Simulation summary

Compound; Symmetry; System; Functional; Remark; Atomic volume [A^3/atom]; experiment
rhombohedral MgBe4SSe4; R3m; -; TPSS; -; 18.5; -
tetragonal MgTiO3; P4mm; -; DFT-r2SCAN; -; 12.4; MgTiO3 (R-3): volume 10.25 Å³/atom (diffraction)
monoclinic Ti2W2CoPt3Si8; C2/m; at 8 GPa; SevenNet-0 (machine-learned potential); doubtful: it relaxed to a cell whose proportions differ from the given one's by over 8%; 13.9; -
monoclinic YCuSTe; P21/c; -; DFT-PBEsol; -; 20.7; -
tetragonal HfWO4; P4/nmm; -; DFT-PBEsol; -; 10.2; -
Zr6AlCrO2; Amm2; at 2 GPa; DFT-HSE06; -; 16.5; -
rhombohedral Mg2Zn5Se2Te5; R3m; -; DFT-PBEsol; -; 27.6; -
tetragonal InPbTe2; P4/mmm; -; mBEEF; -; 32.4; -
trigonal Hf3CoNi2Si3; P3m1; -; DFT-PBEsol; -; 15.9; -
zircon LuVO4; -; -1% uniaxial strain parallel to [110]; SevenNet-0 (machine-learned potential); -; 13.0; unstrained LuVO4 (I41/amd): volume 12.80 Å³/atom (298 K, diffraction)
cubic Rb2PdH6; Fm-3m; (001)-plane biaxial strain: +1%; LDA+SOC; -; 15.9; -
orthorhombic Cs2Li2NiPdSe4; Pmm2; -; PET-OMat-S (machine-learned potential); -; 30.6; -